{"compound": "CsCl-type RhGa", "method": "revPBE", "average volume per atom [Å³ per atom]": 14.2, "observed": "volume = 13.55 Å³/atom (diffraction)"}
{"compound": "Re2P", "space_group": "Pnma, orthorhombic", "method": "BEEF-vdW", "average volume per atom [Å³ per atom]": 13.8, "observed": "volume = 13.62 Å³/atom (diffraction)"}
{"compound": "Na2CdGe2Se6", "space_group": "Cc, monoclinic", "method": "r²SCAN-L", "average volume per atom [Å³ per atom]": 27.8, "observed": "volume = 27.11 Å³/atom (296 K, diffraction)"}
{"compound": "Na2In2GeSe6", "space_group": "Cc, monoclinic", "method": "BEEF-vdW", "average volume per atom [Å³ per atom]": 30.8, "observed": "volume = 28.33 Å³/atom (293 K, diffraction)"}
{"compound": "C15 CePt2", "method": "r²SCAN+D3", "average volume per atom [Å³ per atom]": 19.2}
{"compound": "Lu5In3", "space_group": "P6_3/mcm, hexagonal", "method": "PBE+D3", "average volume per atom [Å³ per atom]": 26.2}
{"compound": "iseite (Mn2Mo3O8)", "method": "r²SCAN+D4", "average volume per atom [Å³ per atom]": 11.3, "observed": "volume = 11.48 Å³/atom (293 K, diffraction)"}
{"compound": "B33 ZrPd", "method": "HSE06+D3", "average volume per atom [Å³ per atom]": 18.0}